Calculated properties

MgZn intermetallic [No. 194], biaxially strained by +1% in the (0001) plane
functional: DFT (LDA)
theoretical band gap: 0.00 eV
measured: unstrained MgZn (phase not stated): band gap = 0 eV (metallic, no gap)

β-GaSe [P63/mmc]
functional: GW (G₀W₀@PBEsol)
remark: doubtful: the step to a band edge, which was taken from another method's bands, may not hold here
theoretical band gap: 1.62 eV
measured: band gap = 2.0 eV

hafnium zirconium tin sulfide HfZrSnS6 [No. 156], biaxially strained by -1% in the (0001) plane
functional: HSE06@PBE
theoretical band gap: 1.72 eV

cubic F3KZn
functional: DFT (r2SCAN)
theoretical band gap: 4.58 eV

LiAgF2 [R-3m], -3% uniaxial strain along [1-100]
functional: PBE0@PBE
theoretical band gap: 3.89 eV

indium gallium aluminum arsenide In2Ga2AlAs5 [No. 8], uniaxially strained by +0.5% along [001]
functional: GLLB-SC
theoretical band gap: 0.71 eV

B1 CsI
functional: LAK
theoretical band gap: 4.21 eV
measured: CsI (phase not stated): band gap = 6.2 eV (Tl-activated, approximate)

Zn6GaAl3O12 [Cm]
functional: PBE0
theoretical band gap: 3.93 eV